formula & symmetry & functional & mean atomic volume [Å³ per atom] & experiment \\
\hline
rhombohedral Sc$_4$Pt$_3$ & R$\bar{3}$, rhombohedral & DFT-r2SCAN & 18.8 & - \\
CoMoSeO6 & P21212 & r²SCAN+U+rVV10 & 12.2 & - \\
tetragonal KEu$_4$F$_{10}$ & I4/m, tetragonal & DFT-r2SCAN & 16.1 & - \\
cubic Ag$_2$O & Pn$\bar{3}$m, cubic & DFT-r2SCAN & 17.9 & volume = 17.98 Å³/atom (diffraction) \\
rhombohedral Rb$_4$Tl$_3$AgCl$_8$ & R$\bar{3}$m, rhombohedral & r²SCAN+rVV10 & 31.9 & - \\
monoclinic Rb$_2$BiHBr$_6$ & Cm, monoclinic & r²SCAN+rVV10 & 32.8 & - \\
Na4U3MoN8 & R-3m & DFT-r2SCAN & 14.0 & - \\
Cs3AlP2 & P21/c & r²SCAN+rVV10 & 37.3 & volume = 37.80 Å³/atom (diffraction) \\
rhombohedral Cs$_4$La$_3$ErS$_8$ & R$\bar{3}$m, rhombohedral & r²SCAN+rVV10 & 31.2 & - \\
cubic Ni$_{24}$Ir$_5$ & I$\bar{4}$3m, cubic & DFT-r2SCAN & 11.3 & - \\
Sr2CuN2 & I4/mmm & DFT-r2SCAN & 18.3 & - \\
trigonal RbFeMo$_2$O$_8$ & P$\bar{3}$, trigonal & r²SCAN+U & 17.2 & - \\
trigonal CaIn$_2$Ge$_2$ & P$\bar{3}$m1, trigonal & DFT-r2SCAN & 25.1 & - \\
BaAu3Sn & I4mm & DFT-r2SCAN & 25.6 & - \\
monoclinic Hf$_2$Nb$_4$Ga$_3$C$_3$ & C2/c, monoclinic & DFT-r2SCAN & 14.9 & - \\
monoclinic RbAgI$_4$ & C2/m, monoclinic & r²SCAN+rVV10 & 42.5 & - \\
tetragonal RhPd$_3$ & I4/mmm, tetragonal & DFT-r2SCAN & 14.8 & - \\
cubic Nb$_{15}$Ru & Pm$\bar{3}$m, cubic & DFT-r2SCAN & 17.7 & - \\
rhombohedral CaLa$_3$Rh$_8$ & R3m, rhombohedral & DFT-r2SCAN & 18.4 & - \\
tetragonal Hf$_2$Ni$_2$Ag & P4/mbm, tetragonal & DFT-r2SCAN & 16.1 & - \\
orthorhombic Sr$_2$CuTaS$_5$ & Cmc2$_1$, orthorhombic & DFT-r2SCAN & 21.7 & - \\
monoclinic In$_8$Ga$_3$ & C2/m, monoclinic & DFT-r2SCAN & 25.2 & - \\
tetragonal YPd$_{12}$In$_3$ & P4/mmm, tetragonal & DFT-r2SCAN & 16.3 & - \\
monoclinic Ba$_4$MgAu & P2$_1$/m, monoclinic & DFT-r2SCAN & 46.2 & - \\
monoclinic Li$_5$CuS$_3$ & C2/c, monoclinic & DFT-r2SCAN & 14.9 & - \\
CaAsO2Cl & P21/m & DFT-r2SCAN & 17.9 & - \\
monoclinic Fr$_4$Be$_3$O$_5$ & C2/c, monoclinic & DFT-r2SCAN & 19.9 & - \\
monoclinic La$_3$Rh$_7$P$_4$ & C2/m, monoclinic & DFT-r2SCAN & 17.1 & - \\
tetragonal TiCuSn & I4/mmm, tetragonal & DFT-r2SCAN & 17.2 & - \\
VMoCr14 & Cmmm, No. 65 & DFT-r2SCAN & 13.2 & - \\
Ca3SmSb3 & Cc, No. 9 & r²SCAN+rVV10 & 29.9 & - \\
orthorhombic Li$_2$ZrSe$_2$S & Immm, orthorhombic & DFT-r2SCAN & 19.7 & - \\